{"formula": "cubic K2TeCl6", "sg": "Fm-3m", "case": "at 4 GPa", "measured": "K2TeCl6 (Fm-3m) at ambient pressure: volume 28.96 Å³/atom (diffraction)", "xc": "PBEsol", "volume [Å³/atom]": 24.3}
{"formula": "Hf1 O6 Pb1 Sr2", "sg": "P4/mmm", "xc": "PET-OMat-S (machine-learned potential)", "shear modulus (Hill average) [GPa]": 73.49, "Young's modulus (Hill average) [GPa]": 186.2, "elastic constant C11 [GPa]": 271.3, "elastic constant C12 [GPa]": 62.97, "elastic constant C13 [GPa]": 66.66, "elastic constant C33 [GPa]": 263.2}
{"formula": "InGa2AlO6", "sg": "R3", "case": "-4.5% biaxial strain in the (0001) plane", "xc": "LDA", "mean electron mass [m_e]": 0.27}
{"formula": "Mo2 Re1 S8 W1", "sg": "P3m1", "case": "(0001) in-plane biaxial strain of +1.2%", "xc": "PBE+D3(BJ)", "lattice constant a [Å]": 3.186, "lattice constant c [Å]": 23.89, "density [g/cm³]": 6.470, "mean distance to the nearest neighbour [Å]": 2.405, "shortest distance from Mo to its first shell of neighbours [Å]": 2.408, "longest distance from Mo to its first shell of neighbours [Å]": 2.409}
{"formula": "Pb2 S1 Se1", "sg": "P4/mmm", "case": "[001] axis strained uniaxially by +3%", "xc": "WC", "energy relative to the unstrained cell [meV/atom]": 9.658, "uniaxial stress, positive in tension [GPa]": 3.528}
{"formula": "RbCdScN2", "sg": "P-4m2", "xc": "MACE-MPA-0 (machine-learned potential)", "volume [Å³/atom]": 22.0}
{"formula": "In2 N1 Sb1", "sg": "Pmn2_1", "xc": "PBE", "volume [Å³/atom]": 23.3}
{"formula": "Al6 As1 Sb5", "sg": "Pm", "case": "[100] axis strained uniaxially by -1.5%", "xc": "LDA", "hole mass (harmonic mean over directions) [m_e]": 0.181}
{"formula": "pseudobrookite magnesium dititanate", "case": "[010]–[001] shear strain: +2.25%", "xc": "PBEsol", "energy relative to the unstrained cell [meV/atom]": 1.420, "shear stress [GPa]": 1.782}
{"formula": "Pt1 S4 Zr1", "case": "atomically thin sheet, uniaxial strain of -0.8% parallel to the shortest primitive vector", "xc": "GFN1-xTB (tight binding)", "energy relative to the unstrained cell [meV/atom]": 0.392, "uniaxial stress, positive in tension [N/m]": -0.422}
{"formula": "tungsten ditelluride", "case": "atomically thin sheet, uniaxial strain of +3% parallel to the shortest primitive vector", "xc": "PBEsol", "mean electron mass [m_e]": 0.29}
{"formula": "Si6GeSn5", "sg": "Cm", "xc": "LDA", "lowest optical phonon at the zone centre (negative if imaginary) [cm⁻¹]": 28.75}
{"formula": "As4 Ga2 In4 N1 P1", "sg": "C222", "xc": "PBE", "volume [Å³/atom]": 24.4}
{"formula": "Al1 As1 Ga1 Sb1", "sg": "R3m", "case": "(0001) in-plane biaxial strain of +0.8%", "xc": "PBE+D4", "energy relative to the unstrained cell [meV/atom]": 1.292, "mean in-plane stress, positive in tension [GPa]": 0.980}
{"formula": "Zn2GeSiN4", "sg": "Pc", "xc": "r²SCAN+D3(BJ)", "hole mass (harmonic mean over directions) [m_e]": 1.059}
{"formula": "Al2 Ga1 In1 O6", "sg": "P-3m1", "xc": "LDA", "energy of formation [eV/atom]": -2.73}
{"formula": "14H-SiC", "sg": "P3m1", "case": "+1.6% uniaxial strain along [1-100], other dimensions held", "xc": "r²SCAN", "energy relative to the unstrained cell [meV/atom]": 4.164, "uniaxial stress, positive in tension [GPa]": 8.103}
{"formula": "Ge1 O8 Si3", "sg": "C2/m", "case": "(001) in-plane biaxial strain of -2.4%", "xc": "PBEsol", "calculated smallest direct gap [eV]": 4.404}
{"formula": "S1 Se1 Sn2", "case": "atomically thin sheet", "xc": "SCAN", "ionization energy [eV]": 4.36}
{"formula": "C3 Ge1 Si2", "sg": "P3m1", "xc": "PET-MAD-S 1.6 (machine-learned potential)", "remark": "doubtful: it includes the strain energy of another functional's geometry", "energy of formation [eV/atom]": 0.57}
{"formula": "Cd2SeTe", "sg": "R3m", "xc": "r²SCAN", "volume [Å³/atom]": 32.0}
{"formula": "Ge3 Si1", "sg": "P-6m2", "xc": "PET-OMat-S (machine-learned potential)", "volume [Å³/atom]": 22.9}
{"formula": "La4 Mn2 Ni1 O10", "sg": "I4/mmm", "xc": "PBE+U", "volume [Å³/atom]": 13.0}
{"formula": "alpha-arsenic monosulfide", "case": "[010]–[001] shear strain: +5.4%", "xc": "PET-OMAD-S+D3(BJ) (machine-learned potential)", "energy relative to the unstrained cell [meV/atom]": 4.831, "shear stress [GPa]": 1.350}
{"formula": "Cu2 Ge1 O6 Sn1", "sg": "R3", "xc": "PBEsol0", "largest spin moment on one atom [μB]": 0.697}
{"formula": "C5 Mo6", "sg": "C2/m", "case": "(001) in-plane biaxial strain of +0.8%", "xc": "PBE", "longest distance from C to its first shell of neighbours [Å]": 2.252, "strain normal to the (001) plane [%]": -0.598}
{"formula": "Mg1 N4 Si2 Zn1", "sg": "P2_1", "case": "[001] axis strained uniaxially by -3%", "xc": "PBE", "mean electron mass [m_e]": 0.35}
{"formula": "Mo1 Ni1 Si2", "sg": "Pmn2_1", "xc": "PET-OMat-S (machine-learned potential)", "volume [Å³/atom]": 12.8}
{"formula": "BaPO3", "sg": "P21/c", "case": "+3% uniaxial strain along [100], other dimensions held", "xc": "HSE06@PBE", "calculated smallest direct gap [eV]": 6.466}
{"formula": "Ge4 Si1", "sg": "Imma", "case": "(001) in-plane biaxial strain of +1.5%", "xc": "Tersoff (force field)", "energy relative to the unstrained cell [meV/atom]": 4.633, "mean in-plane stress, positive in tension [GPa]": 2.199}
{"formula": "Bi1 Cu1 S2", "sg": "P3m1", "measured": "Bi1 Cu1 S2 (emplectite, Pnma): density 6.38 g/cm³ (298 K)", "xc": "PBEsol", "lattice constant a [Å]": 3.819, "lattice constant c [Å]": 7.131, "density [g/cm³]": 6.208, "mean distance to the nearest neighbour [Å]": 2.381, "shortest distance from Bi to its first shell of neighbours [Å]": 2.757, "longest distance from Bi to its first shell of neighbours [Å]": 2.766}
{"formula": "Hf1 Pt1 Se2 Te2", "case": "atomically thin sheet, under an in-plane biaxial strain of +1.5%", "xc": "LDA", "mean distance to the nearest neighbour [Å]": 2.588, "height between the outermost atoms [Å]": 3.388, "shortest distance from Te to its first shell of neighbours [Å]": 2.644, "longest distance from Te to its first shell of neighbours [Å]": 2.943}